First-principles data

compound; space group; system; measured; functional; remark; result
niobium iron arsenide NbFeAs; P-62m; -; -; r2SCAN meta-GGA; "not the ground state; doubtful: it relaxed to a cell whose proportions differ from the given one's by over 8%"; magnetic moment 0.8 Bohr magnetons per atom
Y2Pt6Al; C2/m; +1.5% biaxial strain in the (001) plane, other dimensions held; -; DFT-LDA; -; density of states within about 0.2 eV of the Fermi energy 0.434 states/eV per atom
Cu₃S₂Se; R3m; -; -; DFT-LDA; -; mean atomic volume 17 Å³/atom
V₂Ir₃Zn intermetallic; P4/mmm; at 4.5 GPa; -; r2SCAN meta-GGA; -; density of states within about 0.2 eV of the Fermi energy 0.842 states/eV per atom
C₁₈H₄Cl₄As₄S₄; P-1; at 2 GPa; -; r²SCAN+D3(BJ); doubtful: two programs disagree under rVV10; cell parameter along the c axis 9.864 Å
BiAs₃Se₆; P2₁/m; -1.5% biaxial strain in the (001) plane; -; r2SCAN meta-GGA; -; "hole effective mass (harmonic mean over directions) 0.553 m_e; E_strain 2.111 meV per atom; mean biaxial stress (tension positive) -0.829 GPa"
La2Co3RuGe4; P-4m2; -; -; GGA-PBEsol; -; compression modulus 123 GPa
Mn3Cu2IrSi6; C2/m; -; -; AM05; doubtful: it includes the strain energy of another functional's geometry; ΔHf -0.3 eV per atom
MgZnC; P4222; -; -; HSE06 hybrid DFT; -; "calculated density 4.582 g/cc; average nearest-neighbor distance 2.285 Å; unit cell dimension a 5.281 Å; cell parameter along the c axis 5.286 Å"
InGaZnO4; R3m; -; InGaZnO4 (R-3m): band gap = 3.27 eV (powder, optical gap); HSE06 hybrid DFT; -; calculated energy gap 3.0 eV
TiSnSe2Te2; P2/m; -; -; r²SCAN+D3(BJ); without LO-TO splitting; highest-frequency Γ mode without LO–TO splitting 261 cm-1
NbMoCr3C2; Cm; +2% uniaxial strain along [001], other dimensions held; -; HSE06 hybrid DFT; -; calculated energy gap 0.0 eV
CsCl-type strontium monoxide; -; -; SrO (Fm-3m): electron mass = 0.77 m_e (polaron, Hall mobility); SCAN; -; me* 0.52 m_e
cesium palladium sulfide Cs₂PdS₂; Cmc2₁; -1.2% biaxial strain in the (100) plane; -; HSE06 hybrid DFT; -; mean atomic volume 30 Å³/atom
WTa2Al8; C2/m; -3% uniaxial strain along [001]; -; HSE06 hybrid DFT; -; calculated energy gap 0.0 eV
MnPd3Ag4; Immm; no spin; -; LAK; doubtful: it includes the strain energy of another functional's geometry; energy relative to the FM-initialized state 4111 meV per Mn atom
CsNa2Au3Sb2; R-3m; -; -; WC; -; compression modulus 27 GPa
high-temperature trivanadium pentoxide; C2/c; -; -; r2SCAN meta-GGA; -; magnetic moment 0.6 Bohr magnetons per atom
ramsdellite-type titanium(IV) oxide; -; +1% biaxial strain in the (100) plane; -; GFN1-xTB (tight binding); -; "E_strain 1.397 meV per atom; mean biaxial stress (tension positive) 2.252 GPa"
SrAlB2O6; R-3; at 4 GPa; -; GGA-PBEsol; -; mean atomic volume 10 Å³/atom
La4Zn4Al3In; Pm; -1.5% uniaxial strain along [100]; -; HSE06 hybrid DFT; -; mean atomic volume 24 Å³/atom
α-BaCu₂Se₂; -; -1.2% biaxial strain in the (001) plane; unstrained BaCu2Se2 (Pnma): band gap = 1.63 eV (diffuse reflectance); r2SCAN meta-GGA; -; calculated direct band gap 0.996 eV
potassium thallium gold iodide KTlAu₂I₄; I222; -3.6% biaxial strain in the (010) plane, other dimensions held; -; r2SCAN meta-GGA; -; calculated direct band gap 2.837 eV
MoWCo₄Ni₂ intermetallic; Cmmm; +2.4% biaxial strain in the (010) plane; -; HSE12+SOC; -; density of states within about 0.2 eV of the Fermi energy 0.330 states/eV per atom
SrPdAl₃ intermetallic; I4mm; -; -; r²SCAN+rVV10+SOC; -; ΔHf -0.6 eV per atom
Hg4SrAs2; R-3m; -2.4% uniaxial strain along [11-20], other dimensions held; -; r2SCAN meta-GGA; doubtful; E_strain 3.232 meV per atom
Ba₈Sn₃GeP₈; P1; -; -; r2SCAN meta-GGA; -; maximum distance from P to its first-shell neighbors 2.489 Å
Ti₂Nb₃Ru₅ intermetallic; P4/mmm; -; -; PET-MAD-S 1.6 (machine-learned potential); -; ΔHf -0.5 eV per atom
cadmium lead sulfide CdPb₄S₅; I4/mmm; -; -; MACE-MPA-0 (machine-learned potential); -; "stiffness matrix element C44 10.61 GPa; isotropic Poisson ratio (VRH) 0.282; aggregate compressional wave velocity VP 3.106 km s⁻¹; transverse sound velocity vt of the polycrystalline aggregate 1.711 km s⁻¹; Debye temperature derived from elastic moduli 191.0 K"
Fe2SnSi; P4/mmm; on the lattice of Fe2GaSi; -; PBEsol+SOC; -; density of states within about 0.2 eV of the Fermi energy 0.371 states/eV per atom
La₂SeO₅; Aem2; -; -; r²SCAN+D3(BJ); -; mean atomic volume 17 Å³/atom
Ag2ZnGa2S5; Cm; -; -; HSE06 hybrid DFT; -; calculated direct band gap 1.702 eV